DFT results

Within r²SCAN, ScLuCF2 (C2/m, monoclinic) is found to have a K_0 of 112 GPa.

Within PET-OMAD-S+D3(BJ) (machine-learned potential), Ir2TaYSb2 (Pmn21, orthorhombic) is found to have an atomic volume of 20.5 Å^3/atom.

Neutral antisite W on the Mo sublattice (W_Mo) (next to 4 Mo and 4 W) in Mo3W2Nb (Cmmm, orthorhombic) (periodic cell with 36 atoms) was studied in r²SCAN, where its DOS within ~0.4 eV of E_F equals 0.440 states/eV per atom.

PtSbAs (P213, cubic) was studied in GGA-PBEsol, where its v_L (polycrystal) equals 4.688 km s⁻¹, its speed of sound (shear waves, polycrystal) equals 2.647 km s⁻¹ and its elastic Debye temperature θ_D equals 322.4 K.

Within r²SCAN, NbZr2Hf2S10 (P3m1, trigonal) is found to have a DOS within ~0.4 eV of E_F of 0.202 states/eV per atom.

The neutral Cu interstitial (Cu_i) in Pt4Ti4GeSi3 (I-42m, tetragonal) (vs. pure elements, 24 atoms/cell) was studied in GAM, where its energy of formation equals -0.34 eV.

Within r²SCAN, In substituting for Mg (site 1 of 3) in Mg3Cd2HgTe6 (Cm) (1 in 9) is found to have a cell length a of 17.09 Å, a length of lattice vector b of 4.639 Å, a c-axis length of 11.00 Å, an average nearest-neighbor distance at the 4-coordinate dopant site of 2.936 Å and a relative change in mean atomic volume of 1.270 %.

The neutral O interstitial (O_i) in Mo4S3Se2Te3 (Pm, monoclinic) (periodic cell with 24 atoms) was studied in ωB97X, where its theoretical largest spacing between adjacent energy levels near the Fermi level equals 5.636 eV and its theoretical highest occupied to lowest unoccupied eigenvalue gap equals 5.636 eV.

Within r²SCAN, the AlNb5(010) surface (Cmmm, orthorhombic) (20.4-Å-thick slab) is found to have a DOS within ~0.2 eV of E_F of 0.953 states/eV per atom.

The (10-10) surface of Nb2RhAl3 (P63/mmc) (13.5 Å film) was studied in GGA-PBEsol, where its DOS within ~0.2 eV of E_F equals 0.511 states/eV per atom.

The (100) surface of RhSn4 (P4/nbm) (12.6 Å film) was studied in r2SCAN+SOC (remark: doubtful: it includes the strain energy of another functional's geometry), where its surface energy per unit area equals 0.90 J m⁻².

Within HSE, the Rb4OBr2(100) surface (I4/mmm, tetragonal) (8.1-Å-thick slab) is found to have a mean nearest-neighbour (NN) spacing of 2.931 Å, a distance between the top and bottom atomic planes of the slab of 6.115 Å and a shortest nearest-neighbor distance of 2.668 Å.

Within vdW-DF3-opt2, the Pd2Te(001) surface (I4/mmm, tetragonal) (12.3-Å-thick slab) is found to have a surface energy per unit area of 1.39 J m⁻².

The (100) surface of CaHfIr (P4/nmm) (11.2 Å film) was studied in TM, where its DOS within ~0.2 eV of E_F equals 1.020 states/eV per atom.

the GaIn2AsSb2(100) surface (I-4m2, tetragonal) (8.8-Å-thick slab) was studied in r2SCAN+D3(BJ), where its electron affinity equals 3.94 eV.

In experiments on CdS (P63mc), the Poisson's ratio is 0.364 (isotropic average of measured elastic constants). In experiments on CdS (hexagonal, P63mc), the shear modulus is 15 GPa (293 K, polycrystal average from single-crystal data) and the Young's modulus is 42 GPa (polycrystal, 293 K). Within HSE, zinc-blende CdS (F-43m) is found to have an isotropic shear modulus μ (Hill approximation) of 18.82 GPa, a Hill Young's modulus E_H of 51.07 GPa, an elastic stiffness c11 of 73.49 GPa, an elastic stiffness c12 of 52.44 GPa, an elastic stiffness c44 of 27.77 GPa and a ν_H of 0.357.